{"compound": "zirconium(III) chloride (ZrCl₃)", "space_group": "P6₃/mcm", "method": "vdW-DF3-opt2", "formation energy from the elements [eV per atom]": -2.0, "measured": "ZrCl3 (phase not stated): formation enthalpy = -171 kcal/mol (298 K)"}
{"compound": "3R-copper indium oxide", "method": "r²SCAN+D4", "formation energy from the elements [eV per atom]": -1.4}
{"compound": "zinc-blende aluminium arsenide", "method": "SCAN", "formation energy from the elements [eV per atom]": -0.6, "measured": "formation enthalpy = -116.32 kJ/mol (298.15 K)"}
{"compound": "FeB-type hafnium monosilicide", "method": "HSE06", "formation energy from the elements [eV per atom]": -0.9, "measured": "formation enthalpy = -142 kJ/mol (298 K)"}
{"compound": "silver(I) iodate (AgIO₃)", "space_group": "Pca2₁", "method": "vdW-DF2", "formation energy from the elements [eV per atom]": -0.4, "measured": "formation enthalpy = -171.21 kJ/mol"}
{"compound": "fluorite-type lanthanum dihydride", "method": "RPBE", "formation energy from the elements [eV per atom]": -0.6, "measured": "formation enthalpy = -49.7 kcal/mol (dissociation pressure)"}
{"compound": "NaIn(TeO₃)₂", "space_group": "Pbca", "method": "r²SCANh", "formation energy from the elements [eV per atom]": -1.4}
{"compound": "EuGa₂Se₄", "space_group": "Fddd", "method": "LDA", "formation energy from the elements [eV per atom]": -1.0}
{"compound": "zinc telluride (ZnTe)", "space_group": "F4̄3m", "method": "revPBE+D3", "formation energy from the elements [eV per atom]": -0.3, "measured": "formation enthalpy = -120.5 kJ/mol (zincblende, 298 K)"}
{"compound": "Nd₁₀OSe₁₄", "space_group": "I4₁/acd", "method": "r²SCAN0", "formation energy from the elements [eV per atom]": -2.5}
{"compound": "antifluorite dipotassium monoxide", "space_group": "Fm3̄m", "method": "BLYP", "formation energy from the elements [eV per atom]": -1.1, "measured": "formation enthalpy = -361.5 kJ/mol (298 K)"}
{"compound": "triuranium silicide (U₃Si)", "space_group": "I4/mcm", "method": "B3LYP", "formation energy from the elements [eV per atom]": -0.3, "measured": "formation enthalpy = -105 kJ/mol, or -0.271 eV per atom (at 298 K, by calorimetry)"}
{"compound": "pyrite-type manganese diselenide", "method": "PBE+D3", "remark": "D3 may have made this false", "formation energy from the elements [eV per atom]": -0.4, "measured": "formation enthalpy = -180.5 kJ/mol (single crystal, 298.15 K, recalculated from 630-760 K with estimated heat capacity, emf)"}
{"compound": "inverse Heusler Fe₂CoGa", "method": "HSE06", "formation energy from the elements [eV per atom]": -0.1}
{"compound": "AlSb", "space_group": "F-43m", "method": "vdW-DF2", "formation energy from the elements [eV per atom]": -0.4, "measured": "formation enthalpy = -50.2 kJ/mol"}
{"compound": "Cu2ZnSiS4", "space_group": "Pmn21", "method": "PBE", "formation energy from the elements [eV per atom]": -0.6}
{"compound": "Cs2CdSn3Se8", "space_group": "P212121", "method": "RPBE", "remark": "it relaxed far from the starting structure", "formation energy from the elements [eV per atom]": -0.7}
{"compound": "W₁₀O₂₉", "space_group": "P2/m", "method": "PBEsol", "formation energy from the elements [eV per atom]": -2.2, "measured": "formation enthalpy = -16200 kJ/mol for W20O58, or -2.15 eV/atom (monoclinic)"}
{"compound": "monoclinic thallium gallium selenide", "space_group": "C2/c", "method": "rVV10", "remark": "it relaxed far from the starting structure", "formation energy from the elements [eV per atom]": -0.5}
{"compound": "Hf2InC MAX phase", "space_group": "P63/mmc", "method": "B3LYP", "formation energy from the elements [eV per atom]": -0.7}
{"compound": "scheelite-type barium tungsten oxide", "method": "RPBE", "formation energy from the elements [eV per atom]": -2.6, "measured": "formation enthalpy = -2.942 eV/atom (298 K)"}
{"compound": "Mn₄Nb₂O₉", "space_group": "P3̄c1", "method": "r²SCAN+U", "formation energy from the elements [eV per atom]": -2.5}
{"compound": "MgCu2-type ZrV₂", "method": "revTPSS", "formation energy from the elements [eV per atom]": 0.1}
{"compound": "EuCd2P2", "space_group": "P-3m1", "method": "HSEsol", "formation energy from the elements [eV per atom]": -0.7}